DFT results

Compound  Space group  System  Method  Remark  Mean atomic volume [Å³ per atom]  experimental value
C₁₂H₁₂N₂S₂  P1̄  at 3 GPa  r²SCAN+rVV10  -  9  -
cesium lead bromide CsPbBr₃  Cmcm  +1% uniaxial strain along [100]  r2SCAN meta-GGA  -  39  unstrained CsPbBr3 (Pnma): volume = 39.83 Å³/atom (diffraction)
hafnium vanadium carbide HfV₂C₂  R3̄m  -  BEEF-vdW  -  12  -
Ni8Al  I4/mmm  -  HISS  doubtful  11  -
CH₄P₂S  P2₁2₁2  at 0.5 GPa  r²SCAN+D3(BJ)  -  14  -
Co2NiIn3  P4/mmm  -  MACE-MPA-0 (machine-learned potential)  -  15  -
Be₃SeTe₂  Cc  -  DFT (PBEsol)  -  20  -
strontium indium tin germanide Sr₃In₂SnGe  Imm2  -  r2SCAN meta-GGA  -  32  -
ZnPd2Ag  Fm-3m  -  PET-OMat-S (machine-learned potential)  -  16  -
CH₄N₂Se  P4̄2₁m  +1% biaxial strain in the (001) plane  MACE-MPA-0+D3(BJ) (machine-learned potential)  -  14  -
Fe3Ge  Fm-3m  -  MACE-MPA-0 (machine-learned potential)  -  12  Fe3Ge (P63/mmc): volume = 12.21 Å³/atom (diffraction)
C₁₆H₆F₄N₂O₂  P2₁/c  -  rVV10  -  10  volume = 10.29 Å³/atom (100 K, diffraction)